When Ba1 Mn1 Sb1 Sn1 [Cmcm] is calculated with GGA-PBEsol, the longitudinal speed of sound in a polycrystal is 3.498 km/s, the transverse speed of sound in a polycrystal is 1.865 km/s and the elastic Debye temperature is 205.8 K.
When Mg1 O6 Ta2 [Imm2] is calculated with MACE-MPA-0 (machine-learned potential), the volume is 12.5 Å³ per atom. As measured, Mg1 O6 Ta2 (P42/mnm) has a volume of 11.38 Å³/atom (diffraction).
When Ag2 Al1 Ca1 S4 [I-42m] is calculated with HSE (remark: doubtful: it includes the strain energy of another functional's geometry), the formation energy is -0.95 eV per atom.
We ran HSE on Mo2 N4 Ti1 Zr1 [Pmmm] and found that its density of states within about 0.2 eV of the Fermi level is 0.495 states/eV per atom.
When Sb1 Se3 Sn1 [R-3] is calculated with SevenNet-0+D3(BJ) (machine-learned potential) (remark: doubtful: it relaxed to a cell whose proportions differ from the given one's by over 8%), the bulk modulus is 36 GPa.
When Al1 As3 Ga1 In2 Sb1 [Cm] is calculated with PET-OMat-S (machine-learned potential), the longitudinal speed of sound in a polycrystal is 4.216 km/s, the transverse speed of sound in a polycrystal is 2.383 km/s and the elastic Debye temperature is 259.5 K.
When Br6 Cd1 Cs2 Sr1 [Fm-3m] is calculated with GGA-PBEsol (remark: without LO-TO splitting), the highest zone-center phonon frequency is 178 cm⁻¹.
When Ba1 O3 W1 [Pm-3m] is calculated with r²SCAN, the volume is 13.2 Å³ per atom.
We ran r²SCAN on Nb [Im-3m] (+1.5% uniaxial strain along [001]) and found that its volume is 18.1 Å³ per atom. As measured, unstrained Nb (Im-3m) has a volume of 18.07 Å³/atom (diffraction).
We ran WC on TaCu3 [Pm-3m] (on the lattice of TaCo3) and found that its density of states within about 0.2 eV of the Fermi level is 1.371 states/eV per atom and its mean Fermi velocity is 2.522 10⁵ m/s.
We ran AM05 on Ca1 O4 Os1 [I41/a] (remark: doubtful: it includes the strain energy of another functional's geometry) and found that its formation energy is -1.59 eV per atom.
When Fe1 Pt2 V1 [P4/mmm] is calculated with r²SCAN+rVV10 (remark: doubtful), the density of states within about 0.2 eV of the Fermi level is 0.456 states/eV per atom, the mean Fermi velocity is 3.791 10⁵ m/s, the spin polarisation near the Fermi level is -62.43 % and the largest spin moment on one atom is 3.092 μB.
We ran LDA on As1 In4 P2 Sb1 [P3m1] (biaxially strained by -3% in the (0001) plane, cell otherwise fixed) and found that its energy relative to the unstrained cell is 23.84 meV/atom and its mean in-plane stress, positive in tension is -4.889 GPa.
When zinc-blende BeS is calculated with CAM-B3LYP, the calculated band gap is 7.12 eV. When BeS (F-43m) is measured, the band gap is 5.5 eV.
When As4 Ca2 Cs1 Rb3 Sr2 [Fmm2] (under an applied pressure of 1 GPa) is calculated with r²SCAN, the volume is 36.3 Å³ per atom.
When Nb4 Ta3 Ti1 [P4/mmm] is calculated with GGA-PBEsol, the bulk modulus is 181 GPa.
We ran GGA-PBEsol on S1 Se4 Te1 Zn6 [P3m1] and found that its bulk modulus is 63 GPa.
When Hf2 In1 Nb2 [I4/mmm] is calculated with optB86b-vdW, the volume is 20.1 Å³ per atom.
We ran HSE on La2PdCuGe2 [P-6m2] and found that its elastic constant C33 is 115.0 GPa, its elastic constant C44 is 39.62 GPa, its Poisson's ratio (Hill average) is 0.298, its longitudinal speed of sound in a polycrystal is 4.358 km/s, its transverse speed of sound in a polycrystal is 2.337 km/s and its elastic Debye temperature is 274.2 K.
We ran PET-OMAD-S (machine-learned potential) on YRuSi [P-6m2] and found that its shear modulus (Hill average) is 36.51 GPa, its Young's modulus (Hill average) is 98.84 GPa, its elastic constant C11 is 212.2 GPa, its elastic constant C12 is 140.3 GPa, its elastic constant C13 is 93.18 GPa and its elastic constant C33 is 94.97 GPa.
We ran Stillinger-Weber (force field) on Hg3 S2 Se1 Te1 Zn1 [Cm] and found that its shear modulus (Hill average) is 22.28 GPa, its Young's modulus (Hill average) is 59.65 GPa, its highest zone-centre vibration of the computed cell is 395.3 cm⁻¹, its energy of mixing from Hg3ZnS3Te and Hg3ZnSe3Te in the R3m structure is 1.456 meV/atom, its Poisson's ratio (Hill average) is 0.338 and its longitudinal speed of sound in a polycrystal is 3.523 km/s.
We ran HSE on C3Ge2Si [P3m1] and found that its calculated smallest direct gap is 4.213 eV.
We ran LDA on ordered Zr0.25Ti1.75N [Imm2] (remark: doubtful: it includes the strain energy of another functional's geometry) and found that its formation energy is -1.59 eV per atom.
We ran r²SCAN on Pb2CdSnTe4 [P4mm] (-1.6% biaxial strain in the (110) plane) and found that its lowest optical phonon at the zone centre (negative if imaginary) is -45.63 cm⁻¹.